Calculated properties

formula  symmetry  system  method  result  lab value
TiVPb2S8 (titanium vanadium lead sulfide)  No. 164  -  rVV10  mean atomic volume 22.0 Å³/atom  -
ordered In0.25Ga0.5Al0.25P  No. 82  -  DFT (r2SCAN)  mean atomic volume 21.5 Å³/atom  -
Nb3Au2 intermetallic  No. 139  under biaxial strain of -1% in the (001) plane  DFT (PBEsol)  mean atomic volume 17.1 Å³/atom  unstrained Nb3Au2 (I4/mmm): volume = 17.34 Å³/atom (diffraction)
CO2-III  Cmce  at 4 GPa  DD-RSH-CAM  calculated E_gap 11.92 eV  -
LiZrPtGa intermetallic  No. 216  -  DFT (LDA)  calculated E_gap 1.42 eV  -
Ta2MnIr2NiZn2  No. 115  -  PET-OMat-S (machine-learned potential)  G_Hill 70.13 GPa; aggregate Young's modulus Y (VRH) 189.8 GPa; elastic stiffness coefficient c11 334.1 GPa; elastic stiffness coefficient c12 121.5 GPa; elastic stiffness coefficient c13 192.9 GPa; elastic stiffness coefficient c33 261.4 GPa  -
RuPd2NiSi4  Pm  +0.5% uniaxial strain along [010]  hybrid DFT (HSE06)  average DOS within approximately ±0.2 eV of the Fermi level 0.145 states/eV per atom  -
La4Sc2O  I4/mmm  -  DFT (r2SCAN)  ΔH_f -0.62 eV atom⁻¹  -
Fe3Pt12Al intermetallic  No. 123  (001) biaxial strain, ε_∥ = +2.25%, ε_⊥ = 0  EAM (force field)  strain energy per atom 24.82 meV atom⁻¹; mean in-plane normal stress in the tension-positive convention 11.79 GPa  -
WCo3Si5 (tungsten cobalt silicide)  No. 119  -  DFT (PBEsol)  average DOS within approximately ±0.2 eV of the Fermi level 0.279 states/eV per atom; G_Hill 89.42 GPa; aggregate Young's modulus Y (VRH) 234.3 GPa; elastic stiffness coefficient c11 343.0 GPa; elastic stiffness coefficient c12 124.7 GPa; elastic stiffness coefficient c13 154.0 GPa  -
Al4N3P  No. 160  -  DFT (PBEsol)  θ_D^el 681.6 K  -
SrNiP6 (strontium nickel phosphide)  No. 12  -  PET-OMat-S (machine-learned potential)  wavenumber of the lowest-lying optical phonon at the Brillouin zone centre (negative if imaginary) 59.39 cm^-1  -